First-principles data

Within r2SCAN+D3(BJ), AsPTe3 (space group No. 12) is found to have a compression modulus of 36 GPa.
Within DD-RSH-CAM, C12H36Cl12O6S6Tc3 (space group No. 2) is found to have a net magnetization of 0.1 μ_B/atom.
CdAsP (space group C2) was studied in r²SCAN, where its volume per atom equals 24 Å³/atom.
TiTa2SnSe8 (space group No. 10) was studied in rev-vdW-DF2, where its E_f equals -0.8 eV atom⁻¹.
Within PBEsol, Ru7Pt (space group No. 42) (uniaxial strain ∥ [010]: +2%) is found to have a volume per atom of 14 Å³/atom.
SrRuTeO6 (space group No. 149) was studied in HSE06, where its lattice parameter a equals 5.219 Å, its length of lattice vector c equals 5.381 Å, its density ρ equals 5.394 g/cm3, its mean nearest-neighbour (NN) spacing equals 2.005 Å, its min. O–1NN distance equals 1.929 Å and its largest O–ligand distance in the first coordination shell equals 1.985 Å.
Cu2HgSc2S5 (space group No. 8) was studied in PBEsol, where its conduction-band effective mass equals 0.43 m0.
Within rMS-RPBEl, Ru2N (space group No. 141) is found to have a calculated Eg of 0.0 eV.
Within PBEsol, RuNi2Pt2Pd (space group No. 123) is found to have a lowest zone-center optical phonon frequency (negative if imaginary) of 84.10 cm^-1.
Within PBEsol, Cu2NbVO6 (space group No. 146) (uniaxial strain ∥ [0001]: -1.5%) is found to have a ΔE vs. the undeformed cell of 1.263 meV atom⁻¹ and a uniaxial stress σ (positive in tension) of -2.109 GPa.
Within PBEsol, Sr2LuO3F (space group P4/nmm) is found to have a volume per atom of 16 Å³/atom.
Hf4Mn (space group I4/m) (on the lattice of Ta4Mn) was studied in HISS, where its density of electronic states g(E) within roughly 0.2 eV on either side of the Fermi level equals 0.618 states/eV per atom.
VSn2PtTe8 (space group P-3m1) was studied in HSE06, where its largest atomic spin magnetic moment equals 2.028 μB.
TiW6Al (space group No. 166) was studied in MS1, where its density of electronic states g(E) within roughly 0.2 eV on either side of the Fermi level equals 0.721 states/eV per atom.
Within BEEF-vdW, Cu3In2 (space group Cmce) (remark: doubtful: it includes the strain energy of another functional's geometry) is found to have an E_f of 0.1 eV atom⁻¹.
ScPt5Sb (space group No. 123) (uniaxial strain ∥ [100]: +3.6%) was studied in PET-OMat-S (machine-learned potential), where its ΔE vs. the undeformed cell equals 9.886 meV atom⁻¹ and its uniaxial stress σ (positive in tension) equals 5.031 GPa.
ordered W0.75Mo0.25O3 (space group No. 107) (-1% biaxial strain parallel to (110)) was studied in evGW0@PBEsol, where its calculated direct band gap equals 1.377 eV.
Within MACE-MPA-0 (machine-learned potential), Ta2GaC MAX phase (space group No. 194) (uniaxial strain ∥ [1-100]: +0.75%) is found to have a volume per atom of 14 Å³/atom.
SrCoAl2 (space group No. 11) was studied in r²SCAN, where its density of electronic states g(E) within roughly 0.4 eV on either side of the Fermi level equals 0.677 states/eV per atom, its Voigt–Reuss–Hill shear modulus equals 39.39 GPa, its E_Hill equals 96.87 GPa, its VRH Poisson's ratio equals 0.230, its longitudinal sound speed in the polycrystalline material equals 5.292 km/s and its isotropic aggregate VS equals 3.135 km/s.
Nb2TaSiGe5 (space group No. 5) (-2.4% biaxial strain parallel to (001)) was studied in PET-OMat-S (machine-learned potential), where its volume per atom equals 16 Å³/atom.
Within HSE06, CaMoO4 (space group P4/nbm) is found to have a calculated direct band gap of 4.535 eV and a median optical transition energy E_med of 9.403 eV. Experiment gives CaMoO4 (tetragonal scheelite, I41/a) a band gap of 3.79 eV (powder, UV-vis diffuse reflectance).
Cs3Cl2Br (space group No. 164) was studied in HSE06@PBE, where its calculated Eg equals 5.8 eV.
Within HSE06, Ti2ZrC (space group No. 194) is found to have a calculated Eg of 0.0 eV.
Within LDA (VWN), NiAl2 (space group No. 12) is found to have a density of electronic states g(E) within roughly 0.2 eV on either side of the Fermi level of 0.422 states/eV per atom.